| compound | space group | system | theory | remark | result | observed |
|---|---|---|---|---|---|---|
| Cd2 Hg4 S3 Te3 | P3m1, No. 156 | Bi incorporated on the S sublattice (next to 3 Cd and 1 Hg), 1 in 9 | PBEsol | - | energy of substitution 1.86 eV | - |
| Cu3Ti-type Cu3Sn | - | (100) surface, 6.4 Å film | LDA | doubtful: it includes the strain energy of another functional's geometry | surface energy per unit area 1.27 J m⁻² | - |
| Mg2Cd3HgTe6 | C2 | - | PBEsol | - | average volume per atom 34.0 A^3/atom | - |
| Ga2Al2Sb3As | Fmm2 | - | HSE06@PBE | - | calculated E_gap 0.79 eV | - |
| H2 O6 V2 Zr1 | P-3m1, No. 164 | - | MACE-MPA-0+D3(BJ) (machine-learned potential) | doubtful: it relaxed to a cell whose proportions differ from the given one's by over 8% | lowest zone-centre optic mode frequency (negative when imaginary) 63.91 cm⁻¹ | - |
| Al1 Ga1 N3 Y1 | Cc, No. 9 | - | PET-OMat-S+D3(BJ) (machine-learned potential) | - | formation enthalpy -1.26 eV atom⁻¹ | - |
| Ga1 Lu1 O3 | Cm, No. 8 | neutral Ga vacancy defect (4-fold site), 30-atom cell | HSE06+D3(BJ)-ATM | - | calculated largest gap near EF 2.324 eV; calculated E_gap (HOMO-LUMO) 0.331 eV; total magnetic moment per cell 1 μ_B; largest atomic spin magnetic moment 0.596 μ_B | - |
| ordered Sn0.25Ge0.125Si0.625 | R3m, No. 160 | neutral Sn vacancy defect (site 1 of 2), 32-atom cell | r2SCAN | - | N(E) within ~0.4 eV of EF 0.112 states/eV per atom | - |
| 2H-MoTe2 | - | free-standing 2D crystal, 2 layers | vdW-DF-cx | - | CBM depth below vacuum 4.01 eV | MoTe2 (P63/mmc): electron affinity 4.14 eV (film, 5.6 nm, UPS valence edge combined with the Tauc gap) |
| D011 NiAl3 | - | (010) surface, 11.1 Å film | PBEsol | doubtful: it includes the strain energy of another functional's geometry | surface energy per unit area 1.70 J m⁻² | - |
| Co1 Cu3 | Pm-3m, No. 221 | - | TPSS | - | largest atomic spin magnetic moment 1.537 μ_B | - |
| In2 O6 W1 | P4_2/mnm, No. 136 | (001) surface, 19.3 Å film | PBE | - | CBM depth below vacuum 3.46 eV | - |
| AgLiS | Cmcm | (100) surface, 4.5 Å film | PBE | - | valence band maximum below the vacuum level 5.63 eV | - |
| Bi2 In2 Ni3 | C2/m, No. 12 | (001) surface, 5.1 Å film | PBEsol | - | vacuum work function 4.20 eV | - |
| ordered Ge0.5Si0.5C | P3m1, No. 156 | under -1% of biaxial strain in the (0001) plane | HSE06 | - | calculated largest gap near EF 2.554 eV; calculated E_gap (HOMO-LUMO) 2.554 eV | - |
| Janus SnSSe | P3m1 | sheet, 1 layer | PBEsol | doubtful | valence band maximum below the vacuum level 6.31 eV | - |